| Crystal | Space group | Case | Method | Remark | Result | measured |
|---|---|---|---|---|---|---|
| AgTaO3 | Pm-3m | on the lattice of KTaO3 | HSE06 | - | C44 72.94 GPa; polycrystalline Poisson's ratio ν (Hill average) 0.288; longitudinal wave speed cL in a polycrystal 6.220 km/s; transverse elastic wave velocity in the polycrystal 3.391 km/s; Debye temperature from elastic constants 482.8 K | - |
| Al3 As1 P2 | P3m1 | at 1 GPa | PBEsol | - | unit-cell edge length a 3.901 Å; cell parameter along the c axis 9.559 Å; ρ 2.870 g/cc; avg. NN distance rNN 2.373 Å; minimum first-shell coordination distance d_min of Al 2.360 Å; distance from Al to its farthest first-shell neighbor 2.444 Å | - |
| Ni1 S6 Ti3 | R-3 | -3% uniaxial strain along [1-100] | r2SCAN | - | near-Fermi-level density of states (DOS, window half-width ≈ 0.2 eV) 0.341 states/eV per atom; strain-induced change in total energy 8.054 meV atom⁻¹; uniaxial stress (+ tensile, − compressive) -4.990 GPa | - |
| Sn6S2OTe3 | C2/m | - | HSE06 | - | calculated band gap Eg 0.0 eV | - |
| Ba1 F6 Na1 V1 | P312 | +1% biaxial strain in the (0001) plane | PBEsol | - | net magnetization 0.2 Bohr magnetons per atom | - |
| Co3PtCu4 | P2/m | - | optPBE-vdW | doubtful: it includes the strain energy of another functional's geometry | E_f 0.1 eV atom⁻¹ | - |
| Ge2 Nb1 Si4 W2 | Fmm2 | - | PET-OMat-S (machine-learned potential) | without LO-TO splitting | top zone-centre optical mode 375 cm-1 | - |
| SiGe | P-6m2 | - | evGW0@r2SCAN | - | calculated lowest direct bandgap 1.454 eV | - |
| Au3 Ni2 Sr1 | P6/mmm | - | SevenNet-0 (machine-learned potential) | - | C44 32.26 GPa; polycrystalline Poisson's ratio ν (Hill average) 0.357; longitudinal wave speed cL in a polycrystal 3.932 km/s; transverse elastic wave velocity in the polycrystal 1.854 km/s; Debye temperature from elastic constants 233.6 K | - |
| Nb1 Si2 Ti3 | Cmme | - | r2SCAN | - | V/N 16 Å^3/atom | - |
| C4Br4S3 | P-1 | - | r2SCAN+D3(BJ) | - | V/N 23 Å^3/atom | - |
| Au3Ga | Immm | - | r2SCAN | - | near-Fermi-level density of states (DOS, window half-width ≈ 0.2 eV) 0.216 states/eV per atom; Fermi velocity averaged over the Fermi surface 9.307 10⁵ m/s | - |
| IrBiS | P213 | -2.4% uniaxial strain along [001] | r2SCAN | - | strain-induced change in total energy 8.991 meV atom⁻¹; uniaxial stress (+ tensile, − compressive) -6.149 GPa | - |
| Mg2Zn3S2Se3 | Imm2 | +2% biaxial strain in the (010) plane | DD-r2SCANH+SOC | - | calculated lowest direct bandgap 3.349 eV | - |
| Ni2 Pd2 Pt4 Zn1 | Imm2 | on the lattice of MgPt4Ni2Pd2 | PBEsol | - | net magnetization 0.2 Bohr magnetons per atom | - |
| Co1 Pt7 Si2 | I4/mmm | - | r2SCAN | - | calculated band gap Eg 0.0 eV | - |
| In2O3 (indium(III) oxide) | Cmc21 | - | HSE06 | - | V/N 20 Å^3/atom | In2O3 (R-3c): volume = 12.61 Å³/atom (diffraction) |
| SbIn3Se6 | P21/m | - | r2SCAN | - | V/N 28 Å^3/atom | - |
| SrTa2O6 | P-31m | +2.4% biaxial strain in the (10-10) plane | r2SCAN | doubtful | average electron effective mass 1.59 m₀ | - |
| C3H6N8 | P-1 | - | HLE17 | - | calculated band gap Eg 4.4 eV | - |
| La2YO2 | I4/mmm | +2.4% uniaxial strain along [100] | r2SCAN | - | V/N 30 Å^3/atom | - |
| Ti3S3Se2Te | P3m1 | on the lattice of Zr3S3Se2Te | r2SCAN+D3(BJ) | - | avg. NN distance rNN 2.558 Å; average of the 6 shortest interatomic distances from the Ti site 2.582 Å | - |
| Ca1 Mn1 P2 W1 | I-4m2 | +2% uniaxial strain along [100] | r2SCAN | - | net magnetization 0.6 Bohr magnetons per atom | - |
| C7H9NO2S | P1 | +1.5% biaxial strain in the (100) plane | rVV10 | doubtful: the cell isn't fully relaxed | orientationally averaged effective hole mass (harmonic average) 3.327 m₀; strain-induced change in total energy 0.254 meV atom⁻¹; ⟨σ∥⟩ (tension positive) 0.384 GPa | - |